| crystal | space group | case | theory | remark | result | experiment |
|---|---|---|---|---|---|---|
| ordered NaBr₀.₂I₀.₈ | I4/mmm, #139 | - | r²SCAN | - | volume per atom 32.4 Å3/atom | - |
| Mg2Cd3Se2Te3 | Imm2 | neutral Te vacancy (next to 4 Mg), 30-atom cell, from the pure elements | r²SCAN+D3(BJ) | doubtful: it includes the strain energy of another functional's geometry | energy of formation 4.14 eV | - |
| CsB₂TaO₆ | Pmn2₁, #31 | - | HSE06 | - | calculated largest spacing between adjacent energy levels near the Fermi level 4.961 eV; calculated highest occupied to lowest unoccupied eigenvalue gap 4.961 eV | - |
| Mg₂Ta₂O₇ | P1̄, #2 | - | r²SCAN | doubtful | harmonic mean of the directional hole effective masses 2.408 m_e | - |
| TiTa | P4/nmm, #129 | (001) face, 19.3 Å thin film | r²SCAN | - | average distance from each atom to its closest neighbor 2.808 angstrom; slab thickness d between the centres of the outermost atoms 17.61 angstrom; shortest nearest-neighbor distance 2.773 angstrom | - |
| ordered Sn₀.₈Ge₀.₂Se₂ | P3̄m1, #164 | neutral vacancy on the selenium sublattice (VSe) (site 5 of 5), cell size N_atoms = 45 | rVV10 | - | density of states within about 0.4 eV of the Fermi energy 0.284 states/eV per atom | - |
| Sc₂PBi | R3̄m, #166 | substitutional zirconium on the scandium site (ZrSc), 1 out of 14 | PBEsol | - | energy of substitution 0.36 eV | - |
| LaCo₂ | Fd3̄m, #227 | substitutional iron on the cobalt site (FeCo), 1 out of 16 | SevenNet-l3i5 (machine-learned potential) | - | energy of substitution 0.06 eV | - |
| ordered HfS₁.₅Se₀.₅ | - | substitutional tellurium on the selenium site (TeSe) in a sheet, 1 out of 6 | HSE06 | - | calculated largest spacing between adjacent energy levels near the Fermi level 1.535 eV; calculated highest occupied to lowest unoccupied eigenvalue gap 1.535 eV | - |
| ordered Hf₀.₅Zr₀.₅S₃ | Pm, #6 | - | TASK | doubtful | harmonic mean of the directional hole effective masses 1.036 m_e | - |
| zirconium monogermanide | Cmcm, #63 | - | HISS | - | density of states within about 0.4 eV of the Fermi energy 0.299 states/eV per atom | - |
| SiS2 | Pna21 | (100) surface, 11.7 Å film | optB88-vdW | - | valence band maximum below the vacuum level 6.51 eV | - |
| AgGaAl5 | P4/mmm | neutral Al interstitial, 28-atom cell | PBEsol+D3(BJ) | - | density of states within about 0.4 eV of the Fermi energy 0.357 states/eV per atom | - |
| Rh2Ni | P-3m1 | - | PBEsol | - | unit cell dimension a 2.636 angstrom; c-axis lattice parameter 12.60 angstrom; D_calc 11.59 g/cc; average distance from each atom to its closest neighbor 2.545 angstrom; shortest nearest-neighbor distance 2.441 angstrom | - |
| ordered Ga₀.₅Al₀.₅P₀.₂₅As₀.₇₅ | Fmm2, #42 | neutral vacancy on the aluminum sublattice (VAl), 40-atom supercell, elemental reference states | HSE06 | doubtful: it includes the strain energy of another functional's geometry | energy of formation 5.29 eV | - |
| La₈SiSb₅Bi₂ | Ibam, #72 | dopants on nearby sites | PBEsol | - | density of states within about 0.4 eV of the Fermi energy 0.500 states/eV per atom; pairwise interaction energy ΔE_int (positive = repulsive) -0.024 eV | - |
| YRu₆P₄ | P6̄m2, #187 | neutral vacancy on the ruthenium sublattice (VRu) (11-fold site), cell size N_atoms = 33 | PBEsol | - | density of states within about 0.4 eV of the Fermi energy 0.517 states/eV per atom | - |
| antiperovskite Ba₃SnO | - | substitutional germanium on the tin site (GeSn), 1 out of 7 | HSE06 | - | calculated highest occupied to lowest unoccupied eigenvalue gap 0.000 eV | - |
| La2Pt2In | P4/mbm | - | vdW-DF-cx | doubtful: it includes the strain energy of another functional's geometry | formation energy per atom -1.03 eV/atom | - |
| LiCl | P42/mnm | - | MACE-MPA-0 (machine-learned potential) | - | formation energy per atom -1.93 eV/atom | LiCl (Fm-3m): formation enthalpy -409 kJ/mol, or -2.12 eV/atom (298 K, thermochemical tables) |
| ordered Ta₀.₂Nb₀.₈ | I4/m, #87 | - | PBEsol | - | bulk elastic modulus 187 GPa | - |
| ordered W₀.₅Mo₀.₅ | - | (111) film, thickness ~7 Å, Nb replacing the outermost W atoms | r²SCAN | - | density of states within about 0.2 eV of the Fermi energy 0.656 states/eV per atom | - |
| HfSi2O6 | C2/c | neutral O vacancy (site 1 of 3), 36-atom cell, from the pure elements | HSE06 | - | energy of formation 6.45 eV | - |
| Rb₂CuAgZn₂S₄ | C2/m, #12 | - | PET-MAD-S 1.6 (machine-learned potential) | - | isotropic aggregate VS 1.502 km s⁻¹; ΘD (elastic) 173.2 K | - |
| RbErO2 | R-3m | (11-20) surface, 3.4 Å film | r²SCAN+SOC | doubtful: it includes the strain energy of another functional's geometry | E_surf 0.51 J/m^2 | - |
| La₂Pd₆P | R3̄m, #166 | (0001) face, 22.6 Å thin film | optB88-vdW | - | density of states within about 0.2 eV of the Fermi energy 0.509 states/eV per atom | - |
| IrSb | P63/mmc | (11-20) surface, 12.0 Å film | HSE06 | - | WF 5.02 eV | - |
| In₄Ga₂As₃Sb₃ | Pm, #6 | neutral vacancy on the arsenic sublattice (VAs) (site 3 of 3), cell size N_atoms = 24 | r²SCAN | - | mean outward displacement of first-shell atoms from the defect site -0.116 angstrom; largest displacement of a host atom 0.693 angstrom | - |
| ordered Mg₀.₄Zn₀.₆S₀.₆Te₀.₄ | R3m, #160 | (112̄0) face, 4.1 Å thin film | r²SCAN+SOC | doubtful: it includes the strain energy of another functional's geometry | E_surf 0.34 J/m^2 | - |
| Ga₅AlAsSb₅ | Pm, #6 | substitutional tin on the gallium site (SnGa) (site 5 of 5), 1 out of 20 | PET-OMat-S+D3(BJ) (machine-learned potential) | - | energy of substitution 0.53 eV | - |
| VPt4 | I4/m | (100) surface, 9.2 Å film | r²SCAN | - | WF 5.13 eV | - |
| LaY4In5 | P4/mmm | - | r²SCAN | - | unit cell dimension a 3.777 angstrom; c-axis lattice parameter 19.16 angstrom | - |